monoclinic TiIrCo2Si4 (Pm), P = 4 GPa by PBEsol => density of states within about 0.2 eV of the Fermi level 0.692 states/eV per atom
CoPt2Ni3Si6 (P4mm), +0.5% biaxial strain in the (001) plane by PBEsol => lattice constant a 3.244 Å, lattice constant c 14.23 Å, density 8.798 g/cm³, mean distance to the nearest neighbour 2.325 Å, shortest distance from Si to its first shell of neighbours 2.232 Å, longest distance from Si to its first shell of neighbours 2.822 Å
ZrTa2N3 (I4/mmm) by r2SCAN+D3(BJ)+SOC => computed band gap 0.00 eV
α-cristobalite SiO2 (P41212) by PBEsol => lowest optical phonon at the zone centre (negative if imaginary) 45.06 cm⁻¹, mean electronic relative permittivity 2.253 [observed: electronic permittivity = 2.2 (along c)]
monoclinic Ru3ZrN4 (C2/m) by PET-MAD-S 1.6 (machine-learned potential) (remark: without LO-TO splitting) => top optical phonon 634 cm⁻¹
rhombohedral ordered Mg0.5Zn0.5O (R3m), under biaxial strain of -2.4% in the (0001) plane by TPSS => computed smallest direct gap 1.732 eV [observed: Mg0.5Zn0.5O (alloy, P63mc): band gap = 4.5 eV (film)]
monoclinic ordered Sc0.5In0.25Al0.25N (Cm) by r2SCAN+D3(BJ) => hole mass (harmonic mean over directions) 0.528 m_e
chalcopyrite magnesium silicon arsenide (I-42d) by PBE => hole mass (harmonic mean over directions) 0.226 m_e
Al3As2Sb (P3m1) by PBE => lowest optical phonon at the zone centre (negative if imaginary) 53.31 cm⁻¹
Sn3S2Se4, nanosheet, in-plane ε_xx = ε_yy = +0.8% by PBEsol+SOC (remark: doubtful) => electron affinity 5.17 eV
cubic boron nitride, under biaxial strain of +3% in the (111) plane by r2SCAN => volume 6.2 Å³ per atom [observed: unstrained BN (F-43m): volume = 5.91 Å³/atom (diffraction)]
trigonal Ge2Ga2Te5 (P-3m1), under biaxial strain of +1% in the (0001) plane by rev-vdW-DF2 => mean in-plane stress, positive in tension 0.689 GPa